When BaTe4O9 (space group C2/c) is calculated with B3LYP, the theoretical bandgap energy is 4.71 eV.

We ran r2SCANh on stannite Cu2ZnGeSe4 (space group I-42m) and found that its a-axis lattice constant is 5.573 Å and its cell length c is 11.189 Å. As measured, it has a = 5.61, c = 11.047 Å (stannite, 300 K).

When BaAl4Se7 (space group Pc) is calculated with BEEF-vdW, the theoretical bandgap energy is 2.51 eV.

We ran B3LYP on KBaB$_{5}$O$_{9}$ (space group P2$_{1}$/c, no. 14) and found that its theoretical bandgap energy is 6.83 eV.

We ran vdW-DF3-opt2 on α-Ta$_{2}$C and found that its mean atomic volume is 13.8 Å3/atom. In the lab, Ta2C (P-3m1) shows a volume of 13.77 Å³/atom (293 K, diffraction).

When LaOs2 (space group P63/mmc) is calculated with PBEsol, the mean atomic volume is 18.7 Å3/atom. When LaOs2 (Fd-3m) is measured, the volume is 19.29 Å³/atom (diffraction).

When Ba2CuTeO6 (space group #12) is calculated with HSE06+D3, the highest zone-centre mode frequency (LO/TO splitting included) is 782 cm-1.

We ran SCAN on orthorhombic ZnSb (space group Pbca) and found that its longitudinal elastic wave velocity is 3.94 km/s, its speed of sound (shear) is 2.27 km/s and its Θ$_{D}$ is 259 K. Experiment gives it a longitudinal speed of sound of 3.91 km/s (at room temperature, from ultrasonic elastic constants), a transverse speed of sound of 2.245 km/s (300 K, Hill average of the ultrasonic elastic constants of Balazyuk et al.) and a Debye temperature of 225 K (orthorhombic, 80 K).

When Ca$_{5}$(PO$_{4}$)$_{3}$F (space group P6$_{3}$/m, no. 176) is calculated with BEEF-vdW, the B$_{0}$ is 78 GPa. When it is measured, the bulk modulus is 94 GPa (apatite, powder, natural mineral, isotropic compact, extrapolated from high pressure to full density, ultrasonic wave propagation).

We ran BEEF-vdW on claudetite (As2O3) (space group P21/c) and found that its ΔE$_{f}$ is -1.20 eV per atom. When it is measured, the formation enthalpy is -313 kcal/mol for As4O6 (monoclinic, 298 K).

We ran PBE on HgF (space group I4/mmm, no. 139) and found that its a-axis lattice constant is 3.895 Å and its cell length c is 10.894 Å. Measurements on HgF (I4/mmm) find a = 3.67, c = 10.9 Å (D3_1 type).

We ran HSE06 on Mg$_{10}$Si$_{3}$O$_{14}$(OH)$_{4}$ (space group Pnn2, no. 34) and found that its B$_{0}$ is 151 GPa. In experiments on Mg10Si3O14(OH)4 (superhydrous phase B, Pnnm), the bulk modulus is 132.2 GPa (300 K, Birch-Murnaghan fit, pressure derivative fixed at 5.8, in situ X-ray diffraction).